Computed values

crystal, space group, theory, result, experiment
CsCu2PtCl8, R-3, r²SCAN+U+rVV10, DOS at the Fermi level (SOC included) 0.50 per eV per atom, -
CoCuSe4, "P2/m, #10", hybrid DFT (HSE06), calculated band gap 0.0 eV, -
V2RaO5, "Pmmn, #59", r²SCAN+U, nearest-neighbour V–O distance 1.65 Å; nearest-neighbour Ra–O distance 2.75 Å, -
Na2CaC2O6, "R-3, #148", DFT (r2SCAN), energy above the ground-state hull 14 meV/atom; cohesive energy 5.45 eV/atom; density ρ 2.61 g/cm^3, "Na2CaC2O6 (nyerereite, Cmc21): density = 2.417 g/cm³"
MnCu2Cl6, "P21/c, #14", r²SCAN+U, nearest-neighbour Cu–Cl distance 2.28 Å; nearest-neighbour Mn–Cl distance 2.45 Å, -
AgDySi, "P-62m, #189", DFT (r2SCAN), plasma energy ħω_p 1.42 eV; root-mean-square Fermi velocity 3.45 ×10⁵ m/s; product of electrical resistivity ρ and carrier mean free path λ 91.6 ×10⁻¹⁶ Ω m²; min. plasma freq. 1.12 eV; max. plasma freq. 1.88 eV; ρλ along the most favorable axis 60.8 ×10⁻¹⁶ Ω m², -
YZr2Rh, Immm, DFT (r2SCAN), nearest-neighbour Zr–Rh distance 2.77 Å; nearest-neighbour Y–Rh distance 3.04 Å, -
Ba10LaBi9O30, P-1, r²SCAN shifted to the HSE06 gap, refractive index in the long-wavelength limit 2.58; clamped-ion dielectric permittivity ε(∞) 6.66; 589 nm refractive index 2.62; optical birefringence (λ → ∞) 0.071; birefringence value (Δn) at λ = 589 nm 0.513; photon energy at which the direct absorption coefficient reaches 1 μm⁻¹ 1.56 eV, -
Zn8PdCo2, "Immm, #71", DFT (r2SCAN), (ρλ)_max (worst transport axis) 24.7 ×10⁻¹⁶ Ω m², -
ferric titanate (Fe2TiO5), "P1, #1", r²SCAN+U, average volume per atom 11 Å³ per atom, Fe2TiO5 (C2/c): volume = 10.43 Å³/atom (diffraction)
CoWP, "Pnma, #62", DFT (r2SCAN), G-modulus 128 GPa; modulus of elasticity in tension 335 GPa; Poisson's ratio 0.31; density ρ 12.7 g/cm^3; bulk modulus under hydrostatic loading 289 GPa; universal anisotropy 0.23, -
Al2Cu3Pd, "C2/m, #12", DFT (r2SCAN), mean Bader atomic volume of palladium 22.2 Å^3; mean Bader atomic volume of copper 13.5 Å^3; mean Bader atomic volume of aluminum 7.7 Å^3, -